Formula, Symmetry, Case, measured, Functional, Result
Ta2V3Ge, P6_3/mmc, -, "a = 5.048, c = 8.278 Å (C14 Laves, approximate composition)", DFT (PBE), unit cell dimension a 4.995 Å; unit-cell edge length c 8.417 Å
LaYV2O6, Pmn21, -, -, DFT (PBEsol), unit cell dimension a 7.655 Å; lattice parameter b 5.556 Å; unit-cell edge length c 5.356 Å; ρ 6.206 g/cm3; average nearest-neighbor distance ⟨dNN⟩ 2.050 Å; d_min(V–first shell) 1.972 Å
Si5C3Ge2, I-4m2, +3.6% uniaxial strain along [001], -, DFT (PBEsol), unit cell dimension a 3.267 Å; unit-cell edge length c 26.06 Å; ρ 3.842 g/cm3; average nearest-neighbor distance ⟨dNN⟩ 2.017 Å; d_min(C–first shell) 1.925 Å; longest C–X distance (X = first-shell neighbor) 1.950 Å
SrFe2ZrO6, R32, -, -, DFT (PBE), unit cell dimension a 5.511 Å; unit-cell edge length c 13.42 Å; ρ 5.455 g/cm3; average nearest-neighbor distance ⟨dNN⟩ 2.019 Å
BaAg2SnSe4, I222, uniaxial strain ∥ [001]: +3%, "BaAg2SnSe4 (I222): a = 7.116, b = 7.499, c = 8.337 Å (on the paper's own axes); unstrained BaAg2SnSe4 (orthorhombic, I222): density 5.941 g/cm³ (calculated from X-ray cell)", DFT (PBE), unit cell dimension a 7.121 Å; lattice parameter b 7.600 Å; unit-cell edge length c 8.828 Å; ρ 5.475 g/cm3; average nearest-neighbor distance ⟨dNN⟩ 2.679 Å; d_min(Ag–first shell) 2.564 Å
zinc blende germanium carbide, -, -, -, DFT (PBEsol), unit cell dimension a 4.564 Å; ρ 5.914 g/cm3; average nearest-neighbor distance ⟨dNN⟩ 1.976 Å; d_min(Ge–first shell) 1.976 Å; longest Ge–X distance (X = first-shell neighbor) 1.976 Å
Li6MnO5, I4mm, -, -, PBE+U, unit cell dimension a 6.677 Å; unit-cell edge length c 4.695 Å
InGaZnO4 (indium gallium zinc oxide), R3m, (0001)-plane biaxial strain: +0.75%, "InGaZnO4 (amorphous): density 5.9 g/cm³ (film, X-ray reflectivity)", DFT (PBE), unit cell dimension a 3.381 Å; unit-cell edge length c 25.93 Å; ρ 6.092 g/cm3; average nearest-neighbor distance ⟨dNN⟩ 2.012 Å; d_min(O–first shell) 1.952 Å; longest O–X distance (X = first-shell neighbor) 2.227 Å
BaNi2As2, C2/m, (001)-plane biaxial strain: -1.6%, -, DFT (PBEsol), unit cell dimension a 11.82 Å; lattice parameter b 4.045 Å; unit-cell edge length c 4.188 Å; ρ 7.104 g/cm3; average nearest-neighbor distance ⟨dNN⟩ 2.518 Å; d_min(Ni–first shell) 2.315 Å
GeSi7, R3m, (0001)-plane biaxial strain: +1%, -, DFT (LDA), unit cell dimension a 3.884 Å; unit-cell edge length c 37.47 Å; ρ 2.740 g/cm3; average nearest-neighbor distance ⟨dNN⟩ 2.351 Å; d_min(Ge–first shell) 2.381 Å; longest Ge–X distance (X = first-shell neighbor) 2.388 Å
Zr2CdP2, P4mm, under an applied pressure of 10 GPa, -, DFT (PBEsol), unit cell dimension a 4.285 Å; unit-cell edge length c 5.818 Å; ρ 5.546 g/cm3; average nearest-neighbor distance ⟨dNN⟩ 2.482 Å
SbVSe4, -, two-dimensional structure, -, DFT (PBE), unit cell dimension a 3.612 Å; lattice parameter b 6.694 Å; average nearest-neighbor distance ⟨dNN⟩ 2.569 Å; thickness between the outermost atoms 3.111 Å
Hf3V2Se10, P-3m1, -, -, PBE+D3(BJ), unit cell dimension a 3.599 Å; unit-cell edge length c 29.53 Å; ρ 7.155 g/cm3; average nearest-neighbor distance ⟨dNN⟩ 2.602 Å
BaSrTi2O6 (BST 50/50), P4/mmm, (001)-plane biaxial strain: -1.5%, -, DFT (LDA), unit cell dimension a 5.446 Å; unit-cell edge length c 3.942 Å; ρ 5.917 g/cm3; average nearest-neighbor distance ⟨dNN⟩ 2.094 Å; d_min(Sr–first shell) 2.723 Å; longest Sr–X distance (X = first-shell neighbor) 2.733 Å
Li2TaNbO6, C2, (100)-plane biaxial strain: +1%, -, DFT (r2SCAN), unit cell dimension a 5.034 Å; lattice parameter b 9.724 Å; unit-cell edge length c 5.089 Å; ρ 5.222 g/cm3; average nearest-neighbor distance ⟨dNN⟩ 1.976 Å; d_min(Li–first shell) 2.039 Å
Cd2Mg6S5Se3, P3m1, (0001)-plane biaxial strain: -1.5%, -, DFT (PBEsol), unit cell dimension a 4.047 Å; unit-cell edge length c 27.03 Å; ρ 3.326 g/cm3; average nearest-neighbor distance ⟨dNN⟩ 2.475 Å; d_min(S–first shell) 2.438 Å; longest S–X distance (X = first-shell neighbor) 2.508 Å
La4CuCoO8, Cmmm, -, -, PBE+U, unit cell dimension a 5.687 Å; lattice parameter b 5.718 Å; unit-cell edge length c 12.64 Å
CdZnSnO4, Pmma, (001)-plane biaxial strain: +1.6%, -, DFT (PBE), unit cell dimension a 6.368 Å; lattice parameter b 3.359 Å; unit-cell edge length c 8.909 Å; ρ 6.282 g/cm3; average nearest-neighbor distance ⟨dNN⟩ 2.069 Å; d_min(Sn–first shell) 2.003 Å
BaCr2Zn9, P6/mmm, -, -, DFT (PBE), unit cell dimension a 9.112 Å; unit-cell edge length c 3.015 Å
ZrTi3Nb2N6, P4/mmm, -, -, DFT (r2SCAN), unit cell dimension a 3.096 Å; unit-cell edge length c 13.05 Å; ρ 6.700 g/cm3; average nearest-neighbor distance ⟨dNN⟩ 2.120 Å; d_min(Nb–first shell) 2.129 Å; longest Nb–X distance (X = first-shell neighbor) 2.333 Å
Hg2STe, P3m1, uniaxial strain ∥ [0001]: +2%, -, DFT (PBEsol), unit cell dimension a 4.352 Å; unit-cell edge length c 7.348 Å; ρ 7.726 g/cm3; average nearest-neighbor distance ⟨dNN⟩ 2.626 Å; d_min(Te–first shell) 2.780 Å; longest Te–X distance (X = first-shell neighbor) 2.829 Å
AuZn3, Pm-3m, -, -, DFT (PBEsol), unit cell dimension a 3.880 Å; ρ 11.18 g/cm3; average nearest-neighbor distance ⟨dNN⟩ 2.744 Å
Sr2GdAu5S6, C2/m, -, -, PBE+U, unit cell dimension a 14.16 Å; lattice parameter b 4.135 Å; unit-cell edge length c 10.92 Å; lattice angle β of the conventional cell 97.60 degrees
LaIn2Sn, P4/mmm, -, -, DFT (PBE), unit cell dimension a 4.732 Å; unit-cell edge length c 4.941 Å; ρ 7.312 g/cm3; average nearest-neighbor distance ⟨dNN⟩ 3.346 Å; d_min(La–first shell) 3.346 Å; longest La–X distance (X = first-shell neighbor) 3.421 Å
cubic ZrO2, Fm-3m, -, "a = 5.065 Å (cubic), density 5.89 g/cm³ (cubic, single crystal)", DFT (PBE), unit cell dimension a 5.118 Å; ρ 6.104 g/cm3; average nearest-neighbor distance ⟨dNN⟩ 2.216 Å; d_min(Zr–first shell) 2.216 Å; longest Zr–X distance (X = first-shell neighbor) 2.216 Å
ZrTi3O8, Cm, -, -, DFT (PBE), unit cell dimension a 12.57 Å; lattice parameter b 3.827 Å; unit-cell edge length c 6.733 Å; ρ 3.891 g/cm3; average nearest-neighbor distance ⟨dNN⟩ 1.892 Å; lattice angle β of the conventional cell 107.0 degrees
sillimanite (Al2SiO5), Pnma, +0.8% biaxial strain in the (100) plane, "Al2SiO5 (sillimanite, Pnma): a = 7.49 Å (approximate, on the paper's own axes); unstrained Al2SiO5 (sillimanite, Pnma): density 3.2 g/cm³ (specific gravity)", DFT (r2SCAN), unit cell dimension a 7.609 Å; lattice parameter b 5.814 Å; unit-cell edge length c 7.557 Å; ρ 3.219 g/cm3; average nearest-neighbor distance ⟨dNN⟩ 1.681 Å; d_min(Al–first shell) 1.713 Å
NiNbS4, P-6m2, (0001)-plane biaxial strain: -1.2%, -, PBE+D3(BJ), unit cell dimension a 3.328 Å; unit-cell edge length c 10.80 Å; ρ 4.487 g/cm3; average nearest-neighbor distance ⟨dNN⟩ 2.349 Å; d_min(Ni–first shell) 2.228 Å; longest Ni–X distance (X = first-shell neighbor) 2.228 Å
FeCo3, Pmm2, (001)-plane biaxial strain: -0.5%, -, DFT (PBEsol), unit cell dimension a 2.455 Å; lattice parameter b 4.027 Å; unit-cell edge length c 4.289 Å; ρ 9.111 g/cm3; average nearest-neighbor distance ⟨dNN⟩ 2.455 Å; d_min(Co–first shell) 2.455 Å
KB2C6, Amm2, -, -, DFT (PBE), unit cell dimension a 5.468 Å; lattice parameter b 5.112 Å; unit-cell edge length c 9.045 Å; ρ 1.744 g/cm3; average nearest-neighbor distance ⟨dNN⟩ 1.637 Å; d_min(B–first shell) 1.519 Å
MgS (magnesium sulphide), P6_3mc, under an applied pressure of 1.5 GPa, "MgS (cubic, Fm-3m) at ambient pressure: density 2.68 g/cm³ (298 K)", DFT (PBEsol), unit cell dimension a 3.969 Å; unit-cell edge length c 25.79 Å; ρ 2.128 g/cm3; average nearest-neighbor distance ⟨dNN⟩ 2.425 Å; d_min(Mg–first shell) 2.422 Å; longest Mg–X distance (X = first-shell neighbor) 2.430 Å
PbHfO2S, P4/mmm, -, -, DFT (LDA), unit cell dimension a 4.047 Å; unit-cell edge length c 5.051 Å; ρ 9.028 g/cm3; average nearest-neighbor distance ⟨dNN⟩ 2.291 Å; d_min(Pb–first shell) 2.861 Å; longest Pb–X distance (X = first-shell neighbor) 3.236 Å